Simulation summary

Calculations on Cu₂PbO₂ (C2/c) (-2.25% biaxial strain in the (010) plane) with DFT-PBE yield a volume of 15.5 Å³/atom. As measured, unstrained Cu2PbO2 (C2/c) has a volume of 15.08 Å³/atom (diffraction).
With DFT-PBE, we obtain for LuGaO3 (I4/mcm) a calculated band gap of 3.61 eV.
Calculations on VSi₂C₂Sn (P3m1) with DFT-PBEsol (remark: doubtful) yield a spin polarisation near the Fermi level of 61.10 %.
Calculations on FeCo₂ (C2/m) (-1.5% biaxial strain in the (001) plane) with DFT-PBEsol yield a density of states within about 0.2 eV of the Fermi level of 1.020 states/eV per atom, a spin polarisation near the Fermi level of -48.12 %, a largest spin moment on one atom of 2.405 μB, an energy relative to the unstrained cell of 5.022 meV/atom and a mean in-plane stress, positive in tension of -4.885 GPa.
Calculations on Sn₄As₃ (R3̄m) with DFT-PBE yield an energy of formation of -0.06 eV/atom.
With HSE06@PBE, we obtain for Mg₂CdZn₃O₆ (Cm) a calculated band gap of 2.54 eV.
With LAK, we obtain for SrNdZnTaO₆ (F4̄3m) (remark: not the ground state) a largest spin moment on one atom of 2.953 μB.
With MACE-MPA-0 (machine-learned potential), we obtain for RuIr₃O₈ (R3̄) an energy of formation of -0.90 eV/atom.